Calculations on ordered Sr0.5Ca0.5TiO3 (P4mm) with PBEsol yield a mean atomic volume of 11.7 Å3/atom.
Calculations on Al1 N2 W1 (Pmm2) with PET-OMat-S (machine-learned potential) yield a mean atomic volume of 9.7 Å3/atom.
With PBE, we obtain for Heusler Rh2CuSn (ε_biax = +1.2% in the (001) plane) a mean atomic volume of 15.1 Å3/atom. Experiment gives unstrained Rh2CuSn (Fm-3m) a volume of 14.51 Å³/atom (diffraction).
Calculations on CaZnSeTe (R3m) (at 6 GPa) with PBE yield a mean atomic volume of 23.2 Å3/atom.
Calculations on GeWO5 (Pmma) with MACE-MPA-0 (machine-learned potential) yield a mean atomic volume of 11.4 Å3/atom.
With MACE-MPA-0 (machine-learned potential), we obtain for Ag2 Al3 Co1 (P3m1) (uniaxially strained by -3% along [1-100]) a mean atomic volume of 15.1 Å3/atom.
With PBEsol, we obtain for ordered SrHf0.5Zr0.5O3 (Pmma) a mean atomic volume of 13.6 Å3/atom.
With PET-MAD-S 1.6 (machine-learned potential), we obtain for Au1 Br3 Na1 (C2/m) a mean atomic volume of 29.8 Å3/atom.
With PBEsol, we obtain for Fe2 Mn1 (C2/m) (remark: doubtful) a mean atomic volume of 10.4 Å3/atom.
Calculations on Bi2 O6 Zn1 (P42/mnm) (ε_biax = +1% in the (001) plane) with LAK yield a mean atomic volume of 13.4 Å3/atom.
With PBEsol, we obtain for ordered Zr1.5Ti1.5InC (P-4m2) (ε_biax = +2.25% in the (001) plane) a mean atomic volume of 17.3 Å3/atom.
With PBE, we obtain for Hf1 Nb2 Si4 Ta1 (Pmmm) a mean atomic volume of 16.3 Å3/atom.